DFT results

YTiO3 (space group R3c); HSEsol; cell volume per atom 11.6 A^3/atom; vs expt.: YTiO3 (Pnma): volume = 11.55 Å³/atom (293 K, diffraction)
Cu3AsSe4 (space group I-42m), Na substituting for Cu (site 2 of 2), 1 in 15; BEEF-vdW; DOS near EF (about ±0.4 eV) 0.392 states/eV per atom
Al3As2Sb (space group Pmn21, no. 31); r²SCAN; unit-cell parameter a 4.133 Å; lattice parameter b 12.44 Å; c 5.818 Å
ZnCN2 (space group R-3m); GGA-PBEsol; bulk modulus B0 124 GPa
Ti3AlC (space group R-3m), Mo substituting for Al, 1 in 7; r²SCAN; DOS near EF (about ±0.4 eV) 0.563 states/eV per atom
PtV2Te6, two-dimensional structure; GGA-PBEsol; DOS near EF (about ±0.4 eV) 0.616 states/eV per atom; spin polarisation in the vicinity of the Fermi level -16.40 %; maximum spin magnetic moment on a single atom 0.592 μB
(110)-oriented Ru2Rh2NiAl5 surface (space group P4mm, no. 99), 6.3 Å thick layer; PET-OMat-S (machine-learned potential); γ_surf 1.94 J/m2
Ti2NbMoC4 (space group R-3m, no. 166); GGA-PBEsol; bulk modulus B0 304 GPa
Mg2Hg2TeSe3 (space group Pm); PET-OMAD-S (machine-learned potential); formation energy -0.62 eV/atom
Ti3SiGe5 (space group C2, no. 5); PET-MAD-S 1.6 (machine-learned potential); cell volume per atom 15.5 A^3/atom
(10-10)-oriented Hf4In2BN surface (space group P-3m1, no. 164), 8.6 Å thick layer; HSE (remark: doubtful: it includes the strain energy of another functional's geometry); γ_surf 2.33 J/m2
Ti3Nb2W2N7 (space group P3m1, no. 156); GGA-PBEsol; formation energy -1.27 eV/atom
Sc4As3Se (space group Cmmm, no. 65), neutral arsenic vacancy (V(As)) (site 2 of 2), pure-element reservoirs, 32-atom supercell; SG4 (remark: doubtful: it includes the strain energy of another functional's geometry); E_form 3.32 eV
WO3 (space group P63/mcm); r²SCAN; formation energy -2.30 eV/atom; vs expt.: WO3 (P21/c): formation enthalpy = -841 kJ/mol (298 K)
(110)-oriented Ba2SrGa surface (space group P4/mmm, no. 123), 5.8 Å thick layer; GGA-PBEsol; work function Φ 2.55 eV
Zr3O, (11-20) film, about 11 Å thick, with Ti for the outermost Zr; HSE (remark: doubtful); work function Φ 2.99 eV
Pt2Cu4Al (space group Cm); HSE; computed band gap 0.00 eV
cubic Laves phase lanthanum dialuminide, gallium-on-aluminum substitution (Ga(Al)), 1/16 substitution; DFT-LDA; DOS near EF (about ±0.4 eV) 0.641 states/eV per atom
Ir2AuZn3 (space group Cmmm, no. 65), neutral iridium vacancy (V(Ir)), periodic cell with 24 atoms; r2SCAN+SOC; DOS near EF (about ±0.4 eV) 0.295 states/eV per atom
InAl3N3P (space group P3m1, no. 156), selenium-on-phosphorus substitution (Se(P)), 1/4 substitution; DFT-LDA; DOS near EF (about ±0.4 eV) 0.078 states/eV per atom
face-centered tetragonal indium, substitutional mercury atom (Hg(In)), 1/32 substitution; HSE; DOS near EF (about ±0.4 eV) 0.384 states/eV per atom
Ba2LaTi2O7 (space group I4/mmm), neutral Ti vacancy, 24-atom cell; DFT-LDA; DOS near EF (about ±0.4 eV) 0.516 states/eV per atom
Ta2CrS5Se (space group Cm, no. 8), phosphorus-on-selenium substitution (P(Se)), 1/4 substitution; PBEsol+DMFT; max. long-lived d moment (PM state) 2.199 μB; max. d-shell μ_inst 2.733 μB
(110)-oriented Mg2Y3In surface (space group P4/mmm, no. 123), 8.0 Å thick layer; r²SCAN; γ_surf 1.04 J/m2